When ordered Ba0.5Ca0.5Y2 (P4/mmm) is calculated with PBEsol, the calculated electronic band gap is 0.00 eV.
We ran WC on SiC (Imm2) and found that its calculated electronic band gap is 0.51 eV. Measurements on SiC (P63mc) find a band gap of 3.33 eV (optical).
We ran PBEsol+D3(BJ) on Ga3Al2PAs4 (R3m) (-1.6% uniaxial strain along [11-20]) and found that its calculated electronic band gap is 0.96 eV.
When ZnGeO3 ilmenite (+1.5% equibiaxial strain in (11-20)) is calculated with r2SCAN+D3(BJ), the calculated electronic band gap is 3.04 eV.